Calculated properties

Crystal & Space group & Functional & Remark & Heat of formation [eV per atom] & lab value \\
\hline
Ge2C3 & C2/m & GGA-PBEsol & - & 0.94 & - \\
AlPS3Se & P1 & SevenNet-l3i5 (machine-learned potential) & - & -0.53 & - \\
BaSe3 & Cmcm & PET-OMAD-S (machine-learned potential) & - & -0.98 & - \\
In2Al3As3Sb2 & R3m & rSCAN & doubtful: it includes the strain energy of another functional's geometry & -0.35 & - \\
Al9Nb2Mo & Fmmm & r²SCAN & - & -0.42 & - \\
NaKSbH & P3m1 & MACE-MPA-0 (machine-learned potential) & - & -0.29 & - \\
ZrHfGe2 & P4/mmm & GGA-PBEsol & - & -0.73 & - \\
In3AlMn2 & Fmmm & PET-OMat-S (machine-learned potential) & - & 0.07 & - \\
GaPd5Se & P4/mmm & vdW-DF3-opt1 & doubtful: it includes the strain energy of another functional's geometry & -0.35 & - \\
TaLiSe2 & P-6m2 & LDA & - & -1.00 & - \\
high-pressure orthorhombic FeP4 & - & HSE06 & - & -0.26 & - \\
Pb2AgLiCl6 & R3 & LDA & doubtful: it includes the strain energy of another functional's geometry & -1.24 & - \\
W2SiP & P4mm & LDA & - & -0.37 & - \\
Pt2YGe2 & I4/mmm & GGA-PBEsol & - & -0.84 & - \\
rhombohedral FeLaO3 & - & GGA-PBEsol & doubtful & -2.48 & FeLaO3 (Pnma): formation enthalpy -1351 kJ/mol (compiled experimental thermochemistry) \\
Y2InSc2N5 & C2/m & HSE06 & - & -1.47 & - \\